First-principles data

At the EAM (force field) level, TaCoNi2 (Amm2) shows a cell volume per atom of 12.0 Å3/atom.

According to GLLB-SC, Mg3Cd2ZnTe6 (P-4m2) has a theoretical energy band gap of 2.57 eV.

Experimentally, unstrained PbO2 (P42/mnm) has a volume of 13.88 Å³/atom (diffraction). At the MACE-MPA-0 (machine-learned potential) level, β-PbO2 (P42/mnm) (+1% biaxial strain in the (110) plane) shows a cell volume per atom of 15.1 Å3/atom.

According to HISS, C12H24N2S2 (P-1) (3 GPa) has a theoretical energy band gap of 3.23 eV.

At the LDA level, AgF2 (Cmce) (under biaxial strain of +1.5% in the (010) plane) shows an electronic DOS in a window of about ±0.2 eV centered on the Fermi energy of 0.556 states/eV per atom, an energy difference ΔE with respect to the unstrained lattice of 2.936 meV atom⁻¹ and an average of the two in-plane principal stresses (tension taken as positive) of 2.505 GPa.

At the GLLB-SC level, an atomically thin sheet of SnS2 shows a theoretical direct gap Eg,dir of 3.146 eV.

According to PBEsol, ordered In0.5Al0.5Te (Pnma) has a cell volume per atom of 30.4 Å3/atom.

At the HSE06 level, Mo3Co2Ni (P-6m2) (on the lattice of Mo3Ru2Ni) shows a theoretical energy band gap of 0.00 eV.

According to PBEsol, D03 Mn3Ga (Fm-3m) (remark: not the ground state) has a bulk modulus of 227 GPa.

At the LDA level, C12H12Br2Cl2CuN2 (P-1) (under biaxial strain of +1.5% in the (001) plane) shows a maximum spin magnetic moment on a single atom of 0.437 μ_B.

According to PBEsol, Ta2FeZn (P4/mmm) has an electronic DOS in a window of about ±0.2 eV centered on the Fermi energy of 0.801 states/eV per atom, a ⟨vF⟩ of 3.117 10⁵ m/s, a Voigt–Reuss–Hill shear modulus of 83.16 GPa, an E_VRH of 219.1 GPa, a C11 of 332.9 GPa and a C12 of 140.1 GPa.

According to MN15-L, ordered Hf0.5Ti0.5SSe (P-3m1) (under biaxial strain of -1% in the (0001) plane) has a theoretical energy band gap of 0.00 eV.